Within PET-OMat-S (machine-learned potential), PtPd5Si3 [Amm2] is found to have a volume of 14.5 Å³/atom.

When Dy2Co3Si5 (C2/c) is measured, the volume is 14.69 Å³/atom (diffraction). Dy₂Co₃Si₅ [C2/c] was studied in PBE, where its volume equals 14.8 Å³/atom.

A sheet of In3GaSe3S (-0.75% biaxial strain in its plane) was studied in r²SCAN, where its theoretical smallest direct gap equals 2.228 eV.

Within PBE0@PBE, Si₂COS [Cc] (uniaxial [010] strain of -1.6%) is found to have a theoretical band gap of 4.46 eV.